Calculated properties

Q: What does HSE06 hybrid DFT give for Ge₂Se₃S in #8?
A: The computed least direct gap is 2.21 eV and the computed band gap with spin-orbit coupling is 2.08 eV.

Q: What does HSE06 hybrid DFT give for NaBiGe₂Cl₈ in #2?
A: The computed least direct gap is 3.70 eV, the computed band gap with spin-orbit coupling is 2.58 eV and the computed least direct gap with spin-orbit coupling is 2.84 eV.

Q: What does GW (G0W0@r²SCAN) give for MgInGaSe₄ in #82?
A: The computed least direct gap is 3.18 eV, the quasiparticle weight at valence top is 0.77, the quasiparticle weight at conduction bottom is 0.80, the computed band gap with spin-orbit coupling is 3.05 eV and the computed least direct gap with spin-orbit coupling is 3.05 eV.

Q: What does r²SCAN+rVV10 give for TlBiCdSe₃ in #11?
A: The computed least direct gap is 1.45 eV and the computed band gap with spin-orbit coupling is 0.95 eV.

Task: estimate the r2SCAN meta-GGA result for RbF·H2O in Pnma.
Answer: computed least direct gap 6.30 eV

Q: What does r²SCAN+rVV10 give for Rb₃GdAs₂S₈ in #15?
A: The computed least direct gap is 2.14 eV.

Q: What does r2SCAN meta-GGA give for NaScW2O8 in P2/c?
A: The computed least direct gap is 3.74 eV and the computed band gap with spin-orbit coupling is 3.66 eV.

Q: What does HSE06 hybrid DFT give for Ba₃PuO₆ in #14?
A: The computed least direct gap is 2.87 eV.

Task: estimate the HSE06 hybrid DFT result for cesium guanidinate (CH₄CsN₃) in #62.
Answer: computed least direct gap 5.58 eV and computed band gap with spin-orbit coupling 5.53 eV

Task: estimate the HSE06 hybrid DFT result for AgBi₂CuO₂Se₂ in #115.
Answer: computed least direct gap 1.35 eV, computed band gap with spin-orbit coupling 0.83 eV and computed least direct gap with spin-orbit coupling 0.93 eV

Task: estimate the HSE06 hybrid DFT result for Tl2Ce2MnS6 in C2/m.
Answer: computed least direct gap 1.54 eV and computed band gap with spin-orbit coupling 1.43 eV

Task: estimate the HSE06 hybrid DFT result for Ca₂V₃O₈ in #12.
Answer: computed least direct gap 2.70 eV

Q: What does HSE06 hybrid DFT give for CaIrSiO₆ in #163?
A: The computed least direct gap is 1.79 eV.

Q: What does HSE06 hybrid DFT give for Ca₃GaAs₃ in #64?
A: The computed least direct gap is 1.03 eV and the computed band gap with spin-orbit coupling is 0.96 eV.

Task: estimate the HSE06 hybrid DFT result for lanthanum oxyselenide (La₂O₂Se) in #139.
Answer: computed least direct gap 3.57 eV, computed band gap with spin-orbit coupling 3.30 eV and computed least direct gap with spin-orbit coupling 3.42 eV

Q: What does HSE06 hybrid DFT give for Sr₂ErGaS₅ in #36 (remark: 4f levels left out)?
A: The computed least direct gap is 2.88 eV.

Task: estimate the HSE06 hybrid DFT result for TeSe₂O₆ in #14.
Answer: computed least direct gap 2.98 eV, computed band gap with spin-orbit coupling 2.71 eV and computed least direct gap with spin-orbit coupling 2.84 eV

Task: estimate the HSE06 hybrid DFT result for MgV(CO3)2 in R-3.
Answer: computed least direct gap 4.06 eV

Q: What does HSE06 hybrid DFT give for LiTlAgCl₃ in #11?
A: The computed least direct gap is 4.19 eV, the computed band gap with spin-orbit coupling is 3.97 eV and the computed least direct gap with spin-orbit coupling is 4.11 eV.

Task: estimate the HSE06 hybrid DFT result for Fe₂VSe₄ in #12.
Answer: computed least direct gap 0.40 eV

Q: What does HSE06 hybrid DFT give for Na₃OsO₄ in #13?
A: The computed least direct gap is 2.85 eV.

Q: What does HSE06 hybrid DFT give for C₈H₈N₁₈O₈ in #2?
A: The computed least direct gap is 2.87 eV and the computed band gap with spin-orbit coupling is 2.86 eV.

Q: What does HSE06 hybrid DFT give for Zr₃Pt₄Sb₄ in #121?
A: The computed least direct gap is 1.90 eV, the computed band gap with spin-orbit coupling is 1.30 eV and the computed least direct gap with spin-orbit coupling is 1.75 eV.

Task: estimate the r2SCAN meta-GGA result for brannerite-type ZnV2O6 in C2/m.
Answer: computed least direct gap 2.65 eV
As measured, it has a smallest direct gap of 2.6 eV (powder, diffuse reflectance).

Task: estimate the HSE06 hybrid DFT result for Rb₂LaPrO₄ in #10 (remark: 4f levels left out).
Answer: computed least direct gap 4.69 eV

Q: What does HSE06 hybrid DFT give for CdGeTeO₆ in #163?
A: The computed least direct gap is 3.93 eV, the computed band gap with spin-orbit coupling is 3.84 eV and the computed least direct gap with spin-orbit coupling is 3.92 eV.

Q: What does HSE06 hybrid DFT give for TlAgBaF₆ in #149?
A: The computed least direct gap is 3.33 eV, the computed band gap with spin-orbit coupling is 3.21 eV and the computed least direct gap with spin-orbit coupling is 3.25 eV.

Task: estimate the GW (G0W0@r²SCAN) result for BaMgSe₂ in #63.
Answer: computed least direct gap 3.82 eV, quasiparticle weight at valence top 0.78, quasiparticle weight at conduction bottom 0.82, computed band gap with spin-orbit coupling 3.58 eV and computed least direct gap with spin-orbit coupling 3.80 eV

Q: What does HSE06 hybrid DFT give for La₂HgOsO₈ in #12?
A: The computed least direct gap is 2.09 eV, the computed band gap with spin-orbit coupling is 1.85 eV and the computed least direct gap with spin-orbit coupling is 2.00 eV.

Task: estimate the HSE06 hybrid DFT result for CuTi₂O₅ in #15.
Answer: computed least direct gap 3.51 eV

Task: estimate the HSE06 hybrid DFT result for BaSr3Cl8 in I4/mmm.
Answer: computed least direct gap 6.61 eV and computed band gap with spin-orbit coupling 6.61 eV

Q: What does r²SCAN+U give for KPu(SO₄)₂ in #2?
A: The computed least direct gap is 1.74 eV and the computed band gap with spin-orbit coupling is 1.65 eV.